Task: estimate the LDA result for CoNiB2 (space group Pmn21).
Answer: computed Eg 0.00 eV

Q: What does r2SCAN give for Ti4GaSn (space group P-6m2, no. 187)?
A: The computed Eg is 0.00 eV.

Task: estimate the MACE-MPA-0 (machine-learned potential) result for BaCd2O3 (space group Immm, no. 71).
Answer: compression modulus 93 GPa

Q: What does PBEsol give for ordered CdSn0.5Si0.5P2 (space group I-4, no. 82)?
A: The elastic Debye temperature θD is 323.5 K.

Q: What does PET-OMat-S (machine-learned potential) give for RbLaIn2Cl6 (space group R3, no. 146) (+1.6% biaxial strain in the (10-10) plane, other dimensions held) (remark: doubtful: it relaxed to a cell whose proportions differ from the given one's by over 8%)?
A: The E_strain is 1.284 meV atom⁻¹ and the ⟨σ∥⟩ (tension positive) is 0.310 GPa.

Q: What does PBEsol give for Hf2Ge (space group I4/mcm) (+4.5% uniaxial strain along [100], other dimensions held)?
A: The Drude plasma energy ħω_p averaged over directions is 3.563 eV, the direction-averaged ρλ is 19.17 10⁻¹⁶ Ω m², the E_strain is 28.49 meV atom⁻¹ and the uniaxial stress (tension positive) is 10.28 GPa.

Q: What does r2SCAN give for SrSbBiO6 (space group P312, no. 149) (+3% uniaxial strain along [11-20])?
A: The min. optical phonon freq. at Γ (imag. as negative) is 109.7 1/cm, the orientationally averaged electronic relative permittivity εr,∞ is 3.725 and the directionally averaged long-wavelength refractive index is 1.930.

Q: What does PET-MAD-S 1.6+D3(BJ) (machine-learned potential) give for HfZrRh2As2 (space group R3m)?
A: The min. optical phonon freq. at Γ (imag. as negative) is 80.08 1/cm.

Task: estimate the HSE06 result for RbBiIn2I6 (space group R3, no. 146).
Answer: compression modulus 10 GPa

Q: What does PBEsol give for Ba3CuN2O (space group P4/mmm) (remark: without LO-TO splitting)?
A: The highest phonon wavenumber at q = 0 (without LO–TO splitting) is 656 1/cm.

Task: estimate the PET-OMat-S (machine-learned potential) result for Fe2GeS4 (space group I-42m, no. 121).
Answer: min. optical phonon freq. at Γ (imag. as negative) 101.5 1/cm

Q: What does PBEsol give for Li2NaTaS4 (space group P-42m, no. 111) (+4.5% biaxial strain in the (001) plane)?
A: The volume is 33.9 Å^3/atom.

Q: What does PBEsol give for Sr3NF3 (space group P21/m, no. 11)?
A: The min. optical phonon freq. at Γ (imag. as negative) is 57.64 1/cm, the orientationally averaged electronic relative permittivity εr,∞ is 3.484 and the directionally averaged long-wavelength refractive index is 1.867.

Task: estimate the PET-OMat-S (machine-learned potential) result for Hg2Mg4SeTe5 (space group P3m1, no. 156) (+1.6% uniaxial strain along [11-20]).
Answer: E_strain 0.886 meV atom⁻¹ and uniaxial stress (tension positive) 0.524 GPa

Task: estimate the PBEsol result for Hf3TiIr4 (space group Imm2).
Answer: volume 16.4 Å^3/atom

Task: estimate the HSE06 result for LaAuO2 (space group R-3m, no. 166).
Answer: ρ 7.907 g/cm^3, mean nearest-neighbour distance 2.112 Å, a 3.865 Å, c 17.91 Å and ⟨d⟩ from the Au site to its 2 NNs 2.004 Å

Q: What does PBEsol give for Mg6TeS5 (space group Pm, no. 6)?
A: The orientationally averaged electronic relative permittivity εr,∞ is 4.483 and the directionally averaged long-wavelength refractive index is 2.117.

Q: What does r2SCAN give for CaLa2Au (space group R-3m, no. 166)?
A: The min. optical phonon freq. at Γ (imag. as negative) is 49.79 1/cm.

Q: What does HSE06 give for Sr3ZnN2O (space group P4/mmm, no. 123) (on the lattice of Ba3ZnN2O)?
A: The mean nearest-neighbour distance is 2.250 Å and the mean first-shell distance at the Sr site is 2.826 Å.

Task: estimate the r2SCAN+D3(BJ) result for 1T-HfSe2 (+0.5% uniaxial strain along [0001]).
Answer: computed direct gap Eg,dir 1.788 eV
In the lab, unstrained HfSe2 (1T, P-3m1) shows a smallest direct gap of 2.02 eV (reflectivity).

Task: estimate the HSE12s result for Sc6SnSiO2 (space group Fm-3m).
Answer: computed Eg 0.00 eV

Q: What does r2SCAN+rVV10 give for ordered In0.2Ga0.2Al0.6P (space group R3m, no. 160)?
A: The electron effective mass m* is 0.35 m_e.

Task: estimate the LDA result for V6ZnAu (space group Pm-3, no. 200).
Answer: DOS within ~0.2 eV of EF 1.809 states/eV per atom, maximum atom-resolved spin moment 0.000 μ_B and spin polarization around the Fermi energy 2.93 %

Q: What does HSE06 give for Y3Tl3ZrTe8 (space group R-3m, no. 166) (remark: doubtful: it includes the strain energy of another functional's geometry)?
A: The heat of formation is -1.21 eV atom⁻¹.